Simulation summary

- TaZrRuN₃ (P-6, hexagonal): DFT (PBEsol) lattice constant a 5.153 Å, lattice constant c 2.950 Å, density 10.16 g/cm³, mean distance to the nearest neighbour 2.112 Å
- NaMg₄Sc (F-43m, cubic), uniaxially strained by -2.4% along [111]: DFT (PBEsol) density of states within about 0.2 eV of the Fermi level 0.864 states/eV per atom, energy relative to the unstrained cell 3.433 meV/atom, uniaxial stress, positive in tension -1.729 GPa
- Li₄AgInSn₂ (R-3m, rhombohedral), uniaxially strained by +0.75% along [11-20]: PET-OMat-S (machine-learned potential) volume 18.6 Å³ per atom
- TlGaAs₂ (P4/mmm, tetragonal): r2SCAN meta-GGA density of states within about 0.2 eV of the Fermi level 0.349 states/eV per atom, mean Fermi velocity 9.117 10⁵ m/s
- Pt₂CuIn (P4/mmm, tetragonal): DFT (PBEsol) lattice constant a 4.009 Å, lattice constant c 3.779 Å, density 15.55 g/cm³, mean distance to the nearest neighbour 2.754 Å
- LiAgB₂C₂ (P-3m1, trigonal): MACE-MPA-0 (machine-learned potential) energy of formation -0.01 eV per atom
- ScGaAl₂N₄ (Pm, monoclinic), (001) biaxial strain, ε = +1.6%: mBJ mean electron mass 0.36 electron masses
- CdSnO₂ (P4/nmm, tetragonal), lattice fixed to that of ZnSnO₂: DFT (PBEsol) density of states within about 0.2 eV of the Fermi level 0.179 states/eV per atom
- TaTi₃Zn₂Si₂ (Cmcm, orthorhombic): r2SCAN meta-GGA density of states within about 0.4 eV of the Fermi level 0.525 states/eV per atom
- Sb2Te3 (R-3m): DFT-LDA volume 30.5 Å³ per atom [expt.: volume = 31.97 Å³/atom (302 K, diffraction)]
- NaSe2NbO7 (Cmcm): PBE+D3(BJ) theoretical band gap 2.55 eV
- PbFCl-type CaFCl, at a pressure of 5 GPa: GW (G0W0@PBE) theoretical band gap 8.80 eV
- SbOBr, sheet: DFT (PBEsol) electron affinity 4.69 eV
- Sc8P3I3 (C2/m), -1% uniaxial strain along [001]: SevenNet-0 (machine-learned potential) volume 24.1 Å³ per atom
- KLiTa2O6 (Pmm2): DFT (PBE) shear modulus (Hill average) 85.13 GPa, Young's modulus (Hill average) 214.7 GPa
- alpha-CsSnI3 (Pm-3m): AM05 volume 47.3 Å³ per atom [expt.: CsSnI3 (Pnma): volume = 43.59 Å³/atom (300 K, diffraction)]
- NiIr (P4/mmm, tetragonal): DFT (PBE) lattice constant a 2.666 Å, lattice constant c 3.588 Å, density 16.33 g/cm³, mean distance to the nearest neighbour 2.603 Å
- Cr₂PBr₂I (Pmm2, orthorhombic): DFT-LDA volume 23.2 Å³ per atom
- Ca₈Sb₄OH₂ (I4/mmm, tetragonal): DFT (PBEsol) density 3.886 g/cm³, mean distance to the nearest neighbour 2.575 Å, lattice constant a 4.598 Å, lattice constant c 33.38 Å, mean distance from the Ca site to its first shell of neighbours 2.401 Å
- LiPb₂O₆I (Fm-3m, cubic), (111) biaxial strain, ε = -3%: PET-MAD-S 1.6 (machine-learned potential) volume 12.4 Å³ per atom
- HfZrO₄ (R-3m, rhombohedral), at a pressure of 3 GPa: r2SCAN meta-GGA lattice constant a 3.567 Å, lattice constant c 17.47 Å, density 8.635 g/cm³, mean distance to the nearest neighbour 2.175 Å, shortest distance from O to its first shell of neighbours 2.168 Å, longest distance from O to its first shell of neighbours 2.200 Å
- HfSnSi2O8 (P2): DFT (PBEsol) mean electron mass 0.47 electron masses
- wurtzite InP: BLYP+D3 shear modulus (Hill average) 29.18 GPa, Young's modulus (Hill average) 73.95 GPa, elastic constant C11 95.26 GPa, elastic constant C12 36.82 GPa, elastic constant C13 23.66 GPa [expt.: InP (F-43m): shear modulus = 34 GPa, Young's modulus = 95 GPa (polycrystal)]
- HfSnS₄ (Imma, orthorhombic): PET-OMAD-S (machine-learned potential) bulk modulus 43 GPa